When cubic CuMn2S4 [Fd-3m] (pressurized to 1.5 GPa) is calculated with r²SCAN, the lattice constant a is 9.839 Å, the density is 4.207 g/cm³, the mean distance to the nearest neighbour is 2.288 Å and the mean distance from the Mn site to its 6 nearest neighbours is 2.396 Å.
We ran DFT-LDA on CaCuO2 [P4/mmm] (+2.4% biaxial strain in the (001) plane) and found that its lattice constant a is 3.877 Å, its lattice constant c is 3.070 Å, its density is 4.882 g/cm³, its mean distance to the nearest neighbour is 2.072 Å, its shortest distance from Ca to its first shell of neighbours is 2.472 Å and its longest distance from Ca to its first shell of neighbours is 2.472 Å. Experimentally, unstrained CaCuO2 (tetragonal, P4/mmm) has a = 3.85, c = 3.16 Å.
When orthorhombic Y2Fe5Ni5 [Amm2] (+3% isotropic strain within the (001) plane) is calculated with GGA-PBE, the lattice constant a is 8.271 Å, the lattice constant b is 4.999 Å, the lattice constant c is 8.501 Å, the density is 7.091 g/cm³, the mean distance to the nearest neighbour is 2.528 Å and the shortest distance from Y to its first shell of neighbours is 2.771 Å.
When Bi2S3 [Pnma] is calculated with PBE+D3(BJ), the lattice constant a is 11.12 Å, the lattice constant b is 3.976 Å, the lattice constant c is 10.95 Å, the density is 7.049 g/cm³, the mean distance to the nearest neighbour is 2.687 Å and the shortest distance from Bi to its first shell of neighbours is 2.643 Å. Experimentally, it has a = 11.316, b = 3.971, c = 11.178 Å (diffraction, on the paper's own axes) and a density of 6.78 g/cm³ (orthorhombic, 298 K).
We ran GGA-PBEsol on MnCoP [Pnma] (-0.5% biaxial strain in the (100) plane) and found that its lattice constant a is 5.799 Å, its lattice constant b is 3.395 Å, its lattice constant c is 6.559 Å, its density is 7.449 g/cm³, its mean distance to the nearest neighbour is 2.222 Å and its shortest distance from P to its first shell of neighbours is 2.149 Å. Experiment gives MnCoP (Pnma) a = 5.937, b = 3.5, c = 6.716 Å (diffraction, on the paper's own axes).
When hexagonal WO3 [P6/mmm] (-1.6% [0001] uniaxial strain) is calculated with GGA-PBEsol, the lattice constant a is 7.416 Å, the lattice constant c is 3.747 Å, the density is 6.471 g/cm³, the mean distance to the nearest neighbour is 1.891 Å, the shortest distance from W to its first shell of neighbours is 1.874 Å and the longest distance from W to its first shell of neighbours is 1.909 Å. When unstrained WO3 (P21/c) is measured, the density is 7.16 g/cm³ (crystalline, approximate). When unstrained WO3 (P6/mmm) is measured, a = 7.298, c = 3.899 Å (diffraction).
We ran r²SCAN on monoclinic SiGeN2O [P21] and found that its lattice constant a is 5.360 Å, its lattice constant b is 4.982 Å, its lattice constant c is 5.378 Å, its density is 3.745 g/cm³, its mean distance to the nearest neighbour is 1.692 Å and its β of the conventional cell is 116.7 °.
We ran GGA-PBEsol on trigonal MgCd2ZnS4 [P3m1] (-2.4% [11-20] uniaxial strain) and found that its lattice constant a is 4.009 Å, its lattice constant c is 13.23 Å, its density is 4.066 g/cm³, its mean distance to the nearest neighbour is 2.413 Å, its shortest distance from Mg to its first shell of neighbours is 2.432 Å and its longest distance from Mg to its first shell of neighbours is 2.440 Å.
When BaCaF4 [R-3m] is calculated with GGA-PBEsol, the lattice constant a is 4.129 Å, the lattice constant c is 19.98 Å, the density is 4.279 g/cm³ and the mean distance to the nearest neighbour is 2.410 Å.
When monoclinic Nb2AsP [Pc] (+1.5% [010] uniaxial strain) is calculated with GGA-PBE, the lattice constant a is 4.822 Å, the lattice constant b is 4.892 Å, the lattice constant c is 6.234 Å, the density is 7.142 g/cm³, the mean distance to the nearest neighbour is 2.565 Å and the shortest distance from P to its first shell of neighbours is 2.558 Å.
When monoclinic Cu2PdSn [P21/m] (-0.5% isotropic strain within the (001) plane) is calculated with r²SCAN, the lattice constant a is 4.775 Å, the lattice constant b is 4.428 Å, the lattice constant c is 5.569 Å, the density is 9.936 g/cm³, the mean distance to the nearest neighbour is 2.620 Å and the shortest distance from Pd to its first shell of neighbours is 2.704 Å.
When orthorhombic IrPt7 [Cmmm] (-0.5% isotropic strain within the (001) plane) is calculated with GGA-PBEsol, the lattice constant a is 5.504 Å, the lattice constant b is 10.99 Å, the lattice constant c is 3.931 Å, the density is 21.76 g/cm³, the mean distance to the nearest neighbour is 2.728 Å and the shortest distance from Pt to its first shell of neighbours is 2.720 Å.
We ran GGA-PBEsol on ilmenite-type MnSnO3 (+3% isotropic strain within the (0001) plane) and found that its lattice constant a is 5.523 Å, its lattice constant c is 13.93 Å, its density is 6.003 g/cm³, its mean distance to the nearest neighbour is 2.093 Å, its shortest distance from Mn to its first shell of neighbours is 2.115 Å and its longest distance from Mn to its first shell of neighbours is 2.343 Å. As measured, unstrained MnSnO3 (R-3) has a = 5.359, c = 14.505 Å (diffraction).
We ran r²SCAN on ZnCdTe2 [P4/mmm] and found that its lattice constant a is 4.191 Å, its lattice constant c is 5.941 Å, its density is 6.889 g/cm³ and its mean distance to the nearest neighbour is 2.964 Å.
When cubic PbTiO3 [Pm-3m] (started as Pm-3m) is calculated with GGA-PBE, the lattice constant a is 3.969 Å, the density is 8.050 g/cm³, the mean distance to the nearest neighbour is 2.149 Å and the shortest distance from Pb to another atom is 2.806 Å. Experimentally, PbTiO3 (Pm-3m) has a = 3.964 Å (cubic perovskite, cubic phase). Experimentally, PbTiO3 (P4mm) has a density of 7.9 g/cm³ (single crystal).
We ran r²SCAN on tetragonal In4NP2Sb [P-4m2] and found that its lattice constant a is 4.155 Å, its lattice constant c is 11.47 Å, its density is 5.512 g/cm³, its mean distance to the nearest neighbour is 2.478 Å, its shortest distance from In to its first shell of neighbours is 2.296 Å and its longest distance from In to its first shell of neighbours is 2.756 Å.
We ran GGA-PBE on tetragonal ZrNb2N3 [I4/mmm] and found that its lattice constant a is 3.166 Å, its lattice constant c is 13.50 Å, its density is 7.827 g/cm³ and its mean distance to the nearest neighbour is 2.195 Å.
We ran rVV10 on SnGeSeTe [R3m] and found that its lattice constant a is 4.287 Å, its lattice constant c is 22.07 Å, its density is 5.643 g/cm³ and its mean distance to the nearest neighbour is 2.892 Å.
When monoclinic ScInN2 [C2/m] (+2% isotropic strain within the (001) plane) is calculated with GGA-PBEsol, the lattice constant a is 14.39 Å, the lattice constant b is 3.313 Å, the lattice constant c is 6.340 Å, the density is 6.378 g/cm³, the mean distance to the nearest neighbour is 2.266 Å and the shortest distance from In to its first shell of neighbours is 2.320 Å.
When orthorhombic CaCdZn [Ima2] (+1.5% isotropic strain within the (001) plane) is calculated with GGA-PBE, the lattice constant a is 4.856 Å, the lattice constant b is 8.136 Å, the lattice constant c is 7.458 Å, the density is 4.912 g/cm³, the mean distance to the nearest neighbour is 2.894 Å and the shortest distance from Cd to its first shell of neighbours is 2.793 Å.
We ran GGA-PBEsol on orthorhombic Na5LiS6 [Amm2] (+0.8% isotropic strain within the (010) plane) and found that its lattice constant a is 5.238 Å, its lattice constant b is 12.88 Å, its lattice constant c is 7.564 Å, its density is 2.045 g/cm³, its mean distance to the nearest neighbour is 2.487 Å and its shortest distance from S to its first shell of neighbours is 2.126 Å.
When tetragonal CsAgO [I4/mmm] (starting from the I4/mmm structure) is calculated with GGA-PBEsol, the lattice constant a is 10.14 Å, the lattice constant c is 6.140 Å, the density is 5.406 g/cm³, the mean distance to the nearest neighbour is 2.339 Å and the shortest distance from Ag to another atom is 2.035 Å. As measured, CsAgO (I4/mmm) has a = 10.243, c = 6.168 Å. As measured, CsAgO (KAgO type, I-4) has a density of 5.1 g/cm³ (directly measured density).
We ran DFT-LDA on orthorhombic NaLaTi2O6 [Pmm2] and found that its lattice constant a is 3.818 Å, its lattice constant b is 7.737 Å, its lattice constant c is 3.819 Å, its density is 5.205 g/cm³, its mean distance to the nearest neighbour is 2.058 Å and its shortest distance from O to its first shell of neighbours is 1.864 Å.
We ran GGA-PBE on LaLuO3 [P-3m1] (at 3 GPa) and found that its lattice constant a is 3.757 Å, its lattice constant c is 11.67 Å, its density is 8.426 g/cm³, its mean distance to the nearest neighbour is 2.309 Å, its shortest distance from La to its first shell of neighbours is 2.293 Å and its longest distance from La to its first shell of neighbours is 2.680 Å.